DFT results

triclinic PbGeSi2N4O2 in P1, #1 by LDA => hole conductivity effective mass (directional harmonic mean) 2.220 m_0
Mg2ZrSiO6 in R3, on the lattice of Mg2TiSiO6 by r2SCAN (remark: doubtful) => conduction-band effective mass 2.28 m_0
trigonal AlB2P2As in P3m1, #156, (10-10)-plane biaxial strain: +3%, cell clamped out of plane by MACE-MPA-0 (machine-learned potential) => total energy per atom referenced to zero strain 14.88 meV per atom, average in-plane stress (tensile positive) 4.929 GPa
zircon-type yttrium arsenate by PBEsol => theoretical minimum direct band gap 3.647 eV
cubic PbNbO3 in Pm-3m, #221 by r2SCAN => E_f -2.17 eV per atom
wurtzite boron phosphide in P6_3mc, #186, under biaxial strain of +0.5% in the (0001) plane by PET-OMat-S (machine-learned potential) => volume per atom 11.9 Å3/atom; vs experiment: unstrained BP (F-43m): volume 11.77 Å³/atom (diffraction)
NbCrCSi in P4/mmm by PBEsol => magnetic moment per atom 0.41 μ_B/atom
VSnS2Se2 in P-3m1, on the lattice of VPtS2Se2 by PBE+D3(BJ) => average nearest-neighbor distance ⟨dNN⟩ 2.514 Å, average Sn-site bond length (6 nearest neighbors) 2.633 Å
rhombohedral HgCdSTe in R3m, #160, under 2 GPa by PBEsol => relative volume change -3.666 %
rhombohedral Li8HfO6 in R-3, #148 by PBE => hole conductivity effective mass (directional harmonic mean) 1.255 m_0
tetragonal SrTlV2F11 in I4/m, #87 by PBE+U => maximum site-projected spin moment 1.050 Bohr magnetons
periclase (magnesium oxide), under biaxial strain of +1.5% in the (111) plane by LDA => low-frequency dielectric constant 10.5; vs experiment: unstrained MgO (Fm-3m): static permittivity 9.65 (298 K, dielectric measurement)